Simulation summary

Experimentally, AlCu (C2/m) has a resistivity of 8.7 μΩ cm (295 K) and a resistivity of 11.4 μΩ cm.
Task: estimate the DFT-r2SCAN result for hexagonal AlCu (P6_3/mmc, No. 194).
Answer: phonon-induced electrical resistivity parallel to the basal plane at room temperature 8.395 μΩ·cm, e-ph resistivity at room temperature (I ∥ c) 6.756 μΩ·cm, λ_ep 0.261 and electron MFP at room temperature 19.58 nm